Q: What does optB88-vdW give for MgIrSb2 in R3m?
A: The density of electronic states g(E) within roughly 0.2 eV on either side of the Fermi level is 0.595 states/eV per atom and the average Fermi velocity is 5.090 10⁵ m/s.

Task: estimate the DFT-PBE result for tetragonal Sr₂TiRuO₆ in I4/m, #87 ([001] axis strained uniaxially by +1.5%).
Answer: density of electronic states g(E) within roughly 0.2 eV on either side of the Fermi level 0.249 states/eV per atom, electron spin polarization in an energy window around E_F -72.53 % and maximum spin magnetic moment on a single atom 1.292 μB

Q: What does PBE+D2 give for trigonal Sc₂Ge₂Se₅ in P3̄m1, #164?
A: The calculated smallest direct gap is 0.741 eV.

Task: estimate the DFT-PBE result for rhombohedral ZnPbCl₆ in R3̄, #148.
Answer: Voigt–Reuss–Hill shear modulus 11.90 GPa, Young's modulus E in the Hill approximation 29.68 GPa, stiffness matrix element C11 29.88 GPa, stiffness matrix element C12 6.84 GPa and stiffness matrix element C13 16.04 GPa

Task: estimate the DFT-PBE result for orthorhombic GeSc₂Se₂Te₂ in Imm2, #44 ([001] axis strained uniaxially by -1%).
Answer: a-axis lattice constant 5.666 Å, cell parameter along the b axis 5.816 Å, c lattice constant 11.27 Å, calculated density 5.149 g/cm³, average nearest-neighbor distance ⟨d_NN⟩ 2.712 Å and shortest Te–neighbor distance in the first coordination shell 2.840 Å

Q: What does optB86b-vdW give for GeO in P4/nmm?
A: The highest Γ-point phonon frequency of the simulation cell is 476.2 cm^-1.

Q: What does DFT-r2SCAN give for monoclinic NaLaScNbO₆ in C2/m, #12 ([100] axis strained uniaxially by +2%)?
A: The a-axis lattice constant is 8.090 Å, the cell parameter along the b axis is 7.993 Å, the c lattice constant is 7.989 Å, the calculated density is 5.088 g/cm³, the average nearest-neighbor distance ⟨d_NN⟩ is 2.092 Å and the shortest Sc–neighbor distance in the first coordination shell is 2.071 Å.

Q: What does DFT-PBEsol give for ZrTi7Si8 in Pmmm (-1% uniaxial strain along [100])?
A: The calculated energy gap is 0.00 eV.

Task: estimate the DFT-PBE result for monoclinic ScAlGa₂N₄ in Pm, #6.
Answer: calculated smallest direct gap 2.611 eV

Q: What does optB88-vdW give for double perovskite Cs₂AgAsBr₆?
A: The bulk modulus B_0 is 28 GPa.

Q: What does PBE+U give for RbKCr2F8 in Pmmn?
A: The net magnetization is 0.00 μB/atom.

Q: What does DFT-PBEsol give for trigonal Gd₂O₃ in P3̄m1, #164 (at the lattice parameters of Y₂O₃)?
A: The lowest optical phonon frequency at Γ (imaginary shown as negative) is 109.5 cm^-1.

Task: estimate the DFT-r2SCAN result for cubic CaMgFeH₆ in F4̄3m, #216.
Answer: electron band mass 0.98 m₀

Q: What does DFT-PBEsol give for hexagonal MnB₂ in P6/mmm, #191 (+3% equibiaxial strain in (0001), other strain components zero)?
A: The density of electronic states g(E) within roughly 0.4 eV on either side of the Fermi level is 0.244 states/eV per atom, the maximum spin magnetic moment on a single atom is 2.271 μB, the strain-induced change in total energy is 29.06 meV per atom and the mean in-plane normal stress in the tension-positive convention is 19.68 GPa.
In the lab, unstrained MnB2 (P6/mmm) shows an ordered moment of 2.6 μB (for Mn, by neutron diffraction).

Q: What does DFT-PBE give for monoclinic ordered In₀.₅Ga₁.₅O₃ in Cm, #8 (+1% (010) biaxial strain)?
A: The calculated energy gap is 1.71 eV.
Experiment gives In0.5Ga1.5O3 (alloy, monoclinic beta-Ga2O3 type (dominant), C2/m) a band gap of 4.55 eV (film).

Q: What does DFT-PBE give for anti-Ruddlesden-Popper Ba₄Sb₂O in I4/mmm, #139 ([110] axis strained uniaxially by +3%)?
A: The volume per atom is 37.3 Å^3/atom.
When unstrained Ba4Sb2O (I4/mmm) is measured, the volume is 33.55 Å³/atom (diffraction).

Q: What does DFT (LDA) give for monoclinic TiS₃ in P2₁/m, #11 (at the lattice parameters of HfS₃)?
A: The calculated smallest direct gap is 0.373 eV.
Measurements on unstrained TiS3 (P21/m) find a band gap of 1.3 eV.

Q: What does PET-MAD-S 1.6 (machine-learned potential) give for cubic MgO in Pm3̄n, #223?
A: The volume per atom is 14.5 Å^3/atom.
Experimentally, MgO (Fm-3m) has a volume of 9.33 Å³/atom (diffraction).

Task: estimate the DFT-PBE result for orthorhombic Zr₂O₃S in Pmm2, #25 (+2% (001) biaxial strain).
Answer: harmonic average of the effective mass of holes over crystal directions 0.686 m₀, strain-induced change in total energy 8.201 meV per atom and mean in-plane normal stress in the tension-positive convention 3.984 GPa

Q: What does DFT-PBE give for orthorhombic Ga₂S₂Se in Imm2, #44?
A: The a-axis lattice constant is 3.751 Å, the cell parameter along the b axis is 11.63 Å, the c lattice constant is 5.497 Å, the calculated density is 3.912 g/cm³, the average nearest-neighbor distance ⟨d_NN⟩ is 2.365 Å and the shortest Ga–neighbor distance in the first coordination shell is 2.363 Å.

Task: estimate the PW91 result for hexagonal CsLaTi₂S₆ in P6̄m2, #187 (external pressure of 3 GPa).
Answer: density of electronic states g(E) within roughly 0.2 eV on either side of the Fermi level 0.279 states/eV per atom

Q: What does PBEsol+D3(BJ) give for Na3LiS4 in P3m1 (-2% biaxial strain in the (0001) plane)?
A: The volume per atom is 18.7 Å^3/atom.

Q: What does rev-vdW-DF2 give for a sheet of GeSb2Se4 (+1.6% biaxial strain in its plane)?
A: The average nearest-neighbor distance ⟨d_NN⟩ is 2.798 Å, the separation of the outermost nuclei along the surface normal is 10.35 Å, the shortest Se–neighbor distance in the first coordination shell is 2.658 Å and the longest Se bond length in the first coordination shell is 3.011 Å.

Task: estimate the DFT-PBEsol result for cubic ZnIn₂S₄ in Fd3̄m, #227 (at the lattice parameters of NiIn₂S₄).
Answer: Hill-averaged Poisson ratio 0.364, polycrystalline longitudinal sound velocity 5.315 km/s, speed of sound (shear waves, polycrystal) 2.456 km/s and Debye temperature from elastic wave velocities 303.9 K

Q: What does DFT-PBE give for rhombohedral CdInAlO₄ in R3m, #160 ([0001] axis strained uniaxially by -1%)?
A: The volume per atom is 12.7 Å^3/atom.

Task: estimate the CHGNet 0.3.0 (machine-learned potential) result for cubic ThB₁₂ in Fm3̄m, #225 (-1.2% (111) biaxial strain).
Answer: volume per atom 8.3 Å^3/atom

Task: estimate the DFT-PBEsol result for Cu4In3GaO8 in P2/m (at 3 GPa).
Answer: volume per atom 12.7 Å^3/atom

Q: What does DFT-PBE give for hexagonal Ta₂TiN₃ in P6̄, #174?
A: The ΔE_f is -1.29 eV atom⁻¹.

Task: estimate the PET-MAD-S 1.6 (machine-learned potential) result for orthorhombic ordered Au₃Sn₀.₅Ge₀.₅ in Pmm2, #25 (remark: doubtful: it relaxed to a cell whose proportions differ from the given one's by over 8%).
Answer: volume per atom 18.4 Å^3/atom

Q: What does PET-MAD-S 1.6 (machine-learned potential) give for h-ScN in P6₃/mmc, #194?
A: The volume per atom is 13.3 Å^3/atom.
Experiment gives ScN (Fm-3m) a volume of 10.94 Å³/atom (diffraction).

Q: What does DFT-r2SCAN give for a nanosheet of MoS₂ (uniaxial strain ε_xx = +3%, x ∥ shortest lattice vector)?
A: The conduction band minimum below the vacuum level is 4.58 eV.

Task: estimate the PBE+D3(BJ) result for NbWS3Se in P3m1 (-2% uniaxial strain along [11-20]).
Answer: density of electronic states g(E) within roughly 0.2 eV on either side of the Fermi level 0.447 states/eV per atom, strain-induced change in total energy 4.559 meV per atom and longitudinal stress in uniaxial tension (+) or compression (−) -4.061 GPa